DFT results

Compound, Space group, Case, Method, Remark, Result, measured
cubic SrF2, Fm-3m, sheared by +3% between the [001] and [110] axes, DFT (PBEsol), -, minimum optical phonon frequency ω_min at the Γ point (imaginary modes negative) 204.9 1/cm; orientation-averaged phonon thermal conductivity at 300 K 7.683 W/m·K; orientation-averaged phonon thermal conductivity at 300 K for isotopically pure material 7.694 W/m·K, "unstrained SrF2 (Fm-3m): thermal conductivity = 8.07 W/(m K) (single crystal, 300 K)"
hexagonal titanium vanadium aluminum carbide (TiV4AlC2), P-6m2, -, r2SCAN meta-GGA, -, mass per unit volume 5.181 g/cc; mean nearest-neighbor separation 2.208 Å; a 2.882 Å; unit-cell parameter c 13.49 Å; mean V-site bond distance (CN = 3) 2.015 Å, -
Ruddlesden-Popper Ba2SnO4, I4/mmm, -, rigid-ion Morse (force field), -, volume per atom 16.4 Å³ per atom, volume = 16.17 Å³/atom (diffraction)
Ca2Ge, Fm-3m, +1.5% biaxial strain in the (001) plane, DFT (PBEsol), -, calculated band gap Eg 0.48 eV, -
Sr2CAs2ClBr, Cm, -, HSE06 hybrid DFT, -, volume per atom 29.9 Å³ per atom, -
tetragonal YPt2Li intermetallic, I4/mmm, -, DFT-LDA, -, calculated band gap Eg 0.00 eV, -
3R-LaCuO2, -, under biaxial strain of +2.4% in the (0001) plane, HSE06 hybrid DFT, -, a 3.927 Å; unit-cell parameter c 16.75 Å; mass per unit volume 5.222 g/cc; mean nearest-neighbor separation 1.972 Å; d_min(La–first shell) 2.473 Å; longest La–neighbour distance in the first coordination sphere 2.473 Å, "unstrained LaCuO2 (delafossite, R-3m): a = 3.833, c = 17.092 Å"
tetragonal Co3RuAl2 intermetallic, P4mm, -, BEEF-vdW, -, density of states within about 0.4 eV of the Fermi energy 0.895 states/eV per atom; degree of spin polarisation around EF -43.08 %; highest spin moment of any atom 1.460 μ_B, -
trigonal Fe2Ga3 intermetallic, P-3m1, -, r2SCAN meta-GGA, -, minimum optical phonon frequency ω_min at the Γ point (imaginary modes negative) 85.34 1/cm, -
trigonal Cl6 Cs1 Li1 Te1, P312, at a pressure of 2 GPa, DFT (PBEsol), -, volume per atom 29.0 Å³ per atom, -
orthorhombic iron boride (FeB), Cmcm, -, HSE06 hybrid DFT, -, calculated band gap Eg 0.00 eV, "FeB (Pnma): band gap = 0 eV (a metal, no gap)"
rhombohedral ordered Zr0.25Ti0.75S2, R-3m, -, HSE06 hybrid DFT, doubtful: the cell and its end members may not have kept one structure, TiS2–ZrS2 mixing energy (Fd-3m endmembers as reference) 9.051 meV atom⁻¹, -
tetragonal Ag2CuSn intermetallic, P4/mmm, -, PET-OMat-S (machine-learned potential), -, C44 20.77 GPa; polycrystalline Poisson's ratio ν (Hill average) 0.396; longitudinal acoustic velocity (polycrystalline average) 3.360 km s⁻¹; transverse elastic wave velocity in the polycrystal 1.392 km s⁻¹; elastic Debye temperature θD 179.4 K, -
triclinic Br1 Cl5 In1 Sr2 Tl1, P1, -, DFT (PBEsol), -, static dielectric constant 11.3, -
rhombohedral As1 Cd1 Se1 Tl1, R3m, -, DFT (PBEsol), without LO-TO splitting, top zone-centre optical mode 189 1/cm, -
Rb3KTe2, P-4m2, -, WC, -, ΔHf -0.99 eV/atom, -
tetragonal Zr8LiPdAg2 intermetallic, I4/mmm, -, HSE12, -, calculated band gap Eg 0.00 eV, -
orthorhombic ordered Ga0.25Al0.75P0.75Sb0.25, Amm2, -, r2SCAN meta-GGA, -, volume per atom 22.5 Å³ per atom, -
monoclinic Br1 Cl2 O1 Sb1, C2/m, -, rVV10, -, G_VRH 12.70 GPa; Young's modulus E in the Hill approximation 32.28 GPa; polycrystalline Poisson's ratio ν (Hill average) 0.271, -
Ir, -, -0.8% uniaxial deformation along [110], r2SCAN meta-GGA, -, density of states within about 0.2 eV of the Fermi energy 0.872 states/eV per atom; ⟨vF⟩ 8.195 10⁵ m/s; direction-averaged Drude plasma frequency 10.87 eV; directionally averaged resistivity–mean free path product 3.706 10⁻¹⁶ Ω m²; elastic strain energy 1.766 meV atom⁻¹; uniaxial tensile stress (negative in compression) -5.117 GPa, "Ir (Fm-3m): product of resistivity and mean free path = 3.8 10⁻¹⁶ Ω m² (film, 295 K, by Fuchs' model, Fuchs-Sondheimer fit of resistivity against thickness)"
orthorhombic MgLaCuZn intermetallic, Imm2, -, BEEF-vdW, -, calculated band gap Eg 0.00 eV, -
hexagonal-diamond Ge, -, sheared by +1.5% between the [0001] and [11-20] axes, BEEF-vdW, -, elastic strain energy 0.613 meV atom⁻¹; shear stress 0.534 GPa, -
tetragonal zirconium niobium arsenide (ZrNbAs), P4/nmm, -, DFT (PBEsol), -, minimum optical phonon frequency ω_min at the Γ point (imaginary modes negative) 106.6 1/cm, -
hexagonal magnesium scandium nitride (MgSc2N), P6_3/mmc, -, PET-OMat-S (machine-learned potential), -, bulk elastic modulus 74 GPa, -